Formula; Space group; Case; Theory; Result; experimental value
La2CoAlO6; R-3; temperature: 300; Boltzmann equation in PET-MAD, on a structure that the potential relaxed and DFT didn't; "proportion of lattice thermal conductivity due to interband phonon tunnelling at 300 K (Boltzmann transport, machine-learned interatomic potential) 10 %; fraction of the scattering of heat-carrying phonons arising from four-phonon (4ph) processes at 300 K in a Boltzmann transport calculation with a machine learning interatomic potential (MLIP) 9 %; thermal-conductivity-weighted median phonon mean free path at 300 K from the BTE with a machine-learning interatomic potential 5.0 nm"; -
La₄AsP₃; Pm3̄m; temperature: 300, doping: 20; scattering in proportion to the density of states in r2SCAN with spin-orbit coupling; "n-type Seebeck coefficient S (n = 10²⁰ cm⁻³, T = 300 K, scattering rate ∝ DOS) -31 μV/K; thermoelectric power for 10²⁰ holes/cm³ at 300 K in the DOS scattering model 42 μV/K"; -
SnNb₂O₆; P3̄; -; r2SCAN meta-GGA; "calculated density 5.28 g/cm^3; ΔE vs. competing phases 86 meV atom⁻¹; cohesive energy per atom 6.19 eV atom⁻¹"; -
beta-K2SO4-type Ba₂SiO₄; -; -; r2SCAN, of the electrons alone, at long wavelengths; "n 1.829; Δn 0.029"; refractive index = 1.83 (at 589 nm, greatest principal value, immersion)
AgI; Cmcm; -; r2SCAN+rVV10; cell volume per atom 28 A^3/atom; AgI (P6mm): volume = 34.45 Å³/atom (diffraction)
Ba₂Nb₃VO₁₂; P1; -; r2SCAN meta-GGA; theoretical min. direct gap 2.81 eV; -
WS₂; P31m; -; r2SCAN+rVV10; heat of formation -0.7 eV atom⁻¹; WS2 (P63/mmc): formation enthalpy = -259.4 kJ/mol (thermochemical tables)
Ag₃O; P3̄1m; -; isotropic Eliashberg theory in PBEsol; superconducting transition temperature from isotropic Eliashberg theory 0.0 K; -